Computed values

DFT-r2SCAN run on W4Co3B2 in Cmmm finished: largest atomic moment = 1.81 μB, magnetisation = 0.00 T, size of the spin polarisation at Fermi level = 0.0 %, lead of parallel spins over the best other order = -1 meV per magnetic atom
r²SCAN+U run on NiFe2O4 in Ima2 finished: largest atomic moment = 4.00 μB, magnetisation = 1.24 T, lead of parallel spins over the best other order = -58 meV per magnetic atom; vs experiment: NiFe2O4 (inverse spinel, Fd-3m): ordered moment = 4.73 μB (for Fe, octahedral B site, neutron diffraction); NiFe2O4 (spinel, Fd-3m): saturation magnetisation = 0.339 T (290 K)
r²SCAN+U run on WVO₄ in #65 finished: largest atomic moment = 1.55 μB, magnetisation = 0.53 T, lead of parallel spins over the best other order = 4.9 meV per magnetic atom
DFT-r2SCAN run on L12 PtFe₃ in #221 finished: largest atomic moment = 3.11 μB, magnetisation = 2.08 T, size of the spin polarisation at Fermi level = 77 %, lead of parallel spins over the best other order = 118 meV per magnetic atom; vs experiment: ordered moment = 2.7 μB (for Fe), saturation moment per atom = 2.24 μB (Cu3Au type, 0 K, ordered state)
r²SCAN+U run on ReNiBi₂LaO₉ in #4 (remark: the magnetic order is undecided) finished: largest atomic moment = 1.67 μB, magnetisation = 0.12 T, lead of parallel spins over the best other order = 0.0 meV per magnetic atom
DFT-r2SCAN run on Ca2Co2Si in Immm finished: largest atomic moment = 1.39 μB, magnetisation = 0.25 T, size of the spin polarisation at Fermi level = 7 %, lead of parallel spins over the best other order = 12 meV per magnetic atom
DFT-r2SCAN run on AlAu₂Ir₂Mn₆ in #139 finished: largest atomic moment = 3.86 μB, magnetisation = 0.00 T, size of the spin polarisation at Fermi level = 0.0 %, lead of parallel spins over the best other order = -331 meV per magnetic atom
r²SCAN+U run on LaBi3Fe4O12 in Pm finished: largest atomic moment = 3.78 μB, magnetisation = 0.00 T, lead of parallel spins over the best other order = -166 meV per magnetic atom
DFT-r2SCAN run on AlZn₃La₂ in #191 finished: largest atomic moment = 0.16 μB, magnetisation = 0.08 T, size of the spin polarisation at Fermi level = 19 %, lead of parallel spins over the best other order = 9 meV per magnetic atom
DFT-r2SCAN run on Al₂PdTi₃ in #166 (remark: the magnetic order is undecided) finished: largest atomic moment = 0.72 μB, magnetisation = 0.00 T, size of the spin polarisation at Fermi level = 0.0 %, lead of parallel spins over the best other order = -6 meV per magnetic atom
r²SCAN+rVV10 run on MoKBr₄ in #63 finished: largest atomic moment = 2.11 μB, magnetisation = 0.00 T, lead of parallel spins over the best other order = -43 meV per magnetic atom
DFT-r2SCAN run on Ru₄VTi₂Si in #123 finished: largest atomic moment = 0.73 μB, magnetisation = 0.00 T, size of the spin polarisation at Fermi level = 0.0 %, lead of parallel spins over the best other order = -19 meV per magnetic atom
DFT-PBE run on NiHo₂BaO₅ in #71 (remark: 4f moments left out) finished: largest atomic moment = 1.38 μB, magnetisation = 0.00 T, lead of parallel spins over the best other order = -145 meV per magnetic atom
r²SCAN+rVV10 run on RbCrF4 in P4/mmm finished: largest atomic moment = 2.35 μB, magnetisation = 0.00 T, lead of parallel spins over the best other order = -44 meV per magnetic atom
r²SCAN+rVV10 run on HgGdCsS₃ in #63 finished: largest atomic moment = 6.96 μB, magnetisation = 0.00 T, lead of parallel spins over the best other order = -2 meV per magnetic atom
DFT-r2SCAN run on PtCuLa₄Ba₂O₁₀ in #65 (remark: the magnetic order is undecided) finished: largest atomic moment = 0.61 μB, magnetisation = 0.04 T, lead of parallel spins over the best other order = 0.0 meV per magnetic atom